First-principles data

| compound | space group | case | functional | remark | result | experimental value |
|---|---|---|---|---|---|---|
| LiIrO2 | P-3m1 | - | r2SCAN+D3(BJ)-ATM | - | wavenumber of the lowest-lying optical phonon at the Brillouin zone centre (negative if imaginary) -171.8 cm⁻¹; relative permittivity ε<sub>r</sub> (electronic contribution, averaged over directions) 5.582; zero-frequency electronic refractive index (directional average) 2.362; refractive index difference n<sub>e</sub> − n<sub>o</sub> -0.582 | - |
| Ca2ICl3 | Cm | - | HSE06+D3(BJ) | doubtful | hole eff. mass (directional harmonic avg.) 1.011 m_0 | - |
| B19 TiAu | Pmma, No. 51 | - | MS-PBEl | - | net spin moment 0.54 μB per atom | - |
| ordered MgZnSn<sub>0.5</sub>Ge<sub>0.5</sub>O<sub>4</sub> | C2/m, No. 12 | - | MACE-MPA-0+D3(BJ) (machine-learned potential) | - | Hill-averaged shear modulus G<sub>H</sub> 68.49 GPa; Hill-averaged Young's modulus 177.9 GPa; maximum phonon frequency at Γ (simulation cell) 640.9 cm⁻¹; mixing enthalpy with respect to Imma MgZnSnO<sub>4</sub> and Imma MgZnGeO<sub>4</sub> 8.105 meV per atom; isotropic Poisson ratio (VRH) 0.299; aggregate compressional wave velocity V<sub>P</sub> 6.699 km/s | - |
| GaAlNAs | P3m1, No. 156 | - | r2SCAN+D3(BJ)-ATM | - | density of states within about 0.2 eV of the Fermi energy 0.113 states/eV per atom; direction-averaged Drude plasma frequency 2.265 eV; Drude plasma frequency for light polarized in the basal plane 2.453 eV; c-axis Drude plasma frequency 1.833 eV; ρ<sub>0λ</sub> averaged over transport directions 51.71 10⁻¹⁶ Ω m²; in-plane ρλ product 41.41 10⁻¹⁶ Ω m² | - |
| orthorhombic perovskite magnesium metagermanate | - | - | r2SCAN+rVV10 | - | calculated min. direct gap 3.998 eV | MgGeO3 (Pbca): optical gap = 5.68 eV (polycrystal, 295 K, diffuse reflectance) |
| MgZn2O3 | I4/mmm | +1.6% biaxial strain in the (001) plane | DFT (PBEsol) | - | average volume per atom 9.8 A^3/atom | - |
| K<sub>2</sub>MgSiS<sub>4</sub> | I-42m, No. 121 | - | HSE06 hybrid DFT | - | calculated min. direct gap 4.890 eV | - |